Calculated properties

Compound  Space group  System  Theory  Result  measured
triclinic Ti8Hf3GdO23Cl  #1  -  r²SCAN  theoretical band gap 3.1 eV  -
trigonal Li2CsSb  #164  -  r2SCAN+rVV10  density 3.66 g/cm³; cohesive energy 2.33 eV/atom  -
rhombohedral Lu2Se3  #166  -  HSE06  theoretical band gap 2.5 eV  -
Y6Ni23  Fm-3m  (311) surface  r²SCAN  surface energy 2.0 J/m²  -
monoclinic PdZn28O30  #8  -  NEVPT2  energy of Ni²⁺'s ³T2 band 0.87 eV; energy of Ni²⁺'s ³T1(F) band 1.55 eV; energy of Ni²⁺'s ³T1(P) band 3.18 eV  -
LaCu4P3  P4/nmm  -  r²SCAN  volume 15 Å³ per atom  volume 15.40 Å³/atom (90 K, diffraction)
orthorhombic WK3O5  #62  -  r2SCAN+U  magnetic moment 0.0 μB per atom  -
KNaIn2F6  Pc  -  r2SCAN+rVV10  volume 16 Å³ per atom  -
La9C56  C2/m  -  r2SCAN+rVV10  shear modulus 75 GPa; Young's modulus 185 GPa  -
monoclinic Ga2Rh3Nb(001) surface  #11  sites: 1  RPA, on RPBE's structures  adsorption energy of H in the RPA -0.14 eV  -
triclinic Cu11O12  #2  -  r2SCAN+U+rVV10  formation energy -0.7 eV per atom  -
Ag2Hg2SiSe3S2  P1  -  LDA  density 6.70 g/cm³; energy above competing phases 32 meV/atom  -
tetragonal AlGa2In5As8(112) surface  #119  -  r²SCAN  surface energy 0.6 J/m²  -
MoFe3Al2  P-3m1  -  r²SCAN  volume 12 Å³ per atom  -
rhombohedral Ta4InS8(11-20) surface  #160  -  r²SCAN  adsorption energy of whole CH4 in r2SCAN -0.42 eV  -
CrVO3  R32  -  r2SCAN+U  theoretical least direct gap 1.21 eV  -